Calculated properties

r²SCAN+rVV10 run on BiTaO4 in P2/c (remark: doubtful: it includes the strain energy of another functional's geometry) finished: E_form = -2.48 eV atom⁻¹
PET-OMAD-S+D3(BJ) (machine-learned potential) run on C16H4Cl4N4 in P-1 finished: E_form = 0.10 eV atom⁻¹
r²SCAN run on Na4CuP2 in R-3m, #166 finished: E_form = -0.38 eV atom⁻¹
PET-OMat-S (machine-learned potential) run on Cd4Hg3S2Se5 in R3m, #160 finished: E_form = -0.27 eV atom⁻¹
r²SCAN run on Zn3S2Se in P-4m2 finished: E_form = -0.93 eV atom⁻¹
LDA run on Au2In4Sn in I4mm, #107 (remark: doubtful: it includes the strain energy of another functional's geometry) finished: E_form = -0.06 eV atom⁻¹
r²SCAN run on PtPdAuGa in P4mm, #99 finished: E_form = -0.43 eV atom⁻¹
PET-OMAD-S (machine-learned potential) run on Cd7Se5Te2 in R3m, #160 finished: E_form = -0.50 eV atom⁻¹
RPA@r²SCAN run on GaAl2BN4 in P2/m finished: E_form = -0.44 eV atom⁻¹
rev-vdW-DF2 run on MgHg5Se2Te4 in P3m1, #156 (remark: doubtful: it includes the strain energy of another functional's geometry) finished: E_form = -0.20 eV atom⁻¹
MACE-MPA-0 (machine-learned potential) run on LaLuCu2O6 in R32, #155 finished: E_form = -2.13 eV atom⁻¹
r²SCAN run on Hf4FeCuP2 in Pm, #6 finished: E_form = -0.81 eV atom⁻¹
PET-OMAD-S (machine-learned potential) run on Rb4KNaBi2 in P-6m2, #187 finished: E_form = -0.36 eV atom⁻¹
WC run on Li2AuBi in Cmcm finished: E_form = -0.39 eV atom⁻¹
r²SCAN+rVV10 run on KAuCdSe2 in P2/c, #13 (remark: doubtful: it includes the strain energy of another functional's geometry) finished: E_form = -0.77 eV atom⁻¹
r²SCAN run on Cr2Ru5Rh5 in Pmmm, #47 finished: E_form = 0.10 eV atom⁻¹
r²SCAN+rVV10 run on cubic perovskite KYbF3 finished: E_form = -4.01 eV atom⁻¹
PET-MAD-S 1.6+D3(BJ) (machine-learned potential) run on C6Al2Cl10N2Se4 in P-1, #2 finished: E_form = -0.60 eV atom⁻¹
TM run on Hf3ZrS3Se5 in Cm, #8 (remark: doubtful: it includes the strain energy of another functional's geometry) finished: E_form = -1.49 eV atom⁻¹
AM05 run on In7P3As3Sb in Imm2, #44 (remark: doubtful: it includes the strain energy of another functional's geometry) finished: E_form = -0.19 eV atom⁻¹
GGA-PBEsol run on AuInS2 in I-42d finished: E_form = -0.30 eV atom⁻¹
r²SCAN run on Fr2KInCl6 in Fm-3m finished: E_form = -1.96 eV atom⁻¹
GGA-PBEsol run on FePt3 in Cmcm, #63 (remark: not the ground state) finished: E_form = -0.14 eV atom⁻¹ [experiment: FePt3 (Pm-3m): formation enthalpy = -82.6 kJ/mol (give or take 0.024)]
HSE06 run on Mg5RhZn in P4/mmm, #123 finished: E_form = -0.21 eV atom⁻¹